First-principles data

Task: estimate the r²SCAN+rVV10 result for TlZnScS3 (space group No. 63).
Answer: magnetic moment 0.00 μB/atom

Task: estimate the r2SCAN result for CuNbO3 (space group No. 148).
Answer: volumetric mass density 5.97 g/cc and atomisation energy per atom 5.84 eV/atom

Task: estimate the r²SCAN+rVV10 result for TaIn31Sn16S16 (space group No. 1).
Answer: rigidity modulus 16 GPa and Young's modulus of elasticity 43 GPa

Q: What does r2SCAN give for Ti2NbCo3 (space group No. 74)?
A: The equilibrium crystal shape (ECS) elongation is 1.02, the equilibrium crystal shape (ECS) flatness is 1, the ⟨γ⟩_Wulff is 2.44 J/m^2, the E_f of a 5 nm nanoparticle is -0.036 eV/atom and the ECS sphericity is 0.94.

Experimentally, BaCu2GeS4 (P3121) has a band gap of 2.47 eV (powder) and a band gap of 2.49 eV (UV-vis diffuse reflectance).
Q: What does HSE06 give for BaCu2GeS4 (space group No. 152)?
A: The calculated smallest direct band-gap energy Eg,dir is 2.39 eV and the calculated Eg (with SOC) is 2.38 eV.

Task: estimate the r²SCAN+rVV10 result for HoH2Cl (space group No. 166).
Answer: formation energy -1.45 eV/atom

Task: estimate the r²SCAN+U with 3 eV on V result for the (100) cubic ZrV2O7 surface (space group No. 205) (on: anion, u: V 3).
Answer: ΔE_H* (anion site) -0.79 eV

Q: What does r2SCAN give for the (111) surface of Sc6Os7Al16 (space group Fm-3m) (remark: on the Sc side of (111), next to Sc)?
A: The r2SCAN activation energy for dissociation of adsorbed CH4 is 0.61 eV, the energy barrier for dissociating gaseous CH4 on the surface (r²SCAN) is 0.423 eV and the CH4 dissociation TS energy (r2SCAN) is 0.42 eV.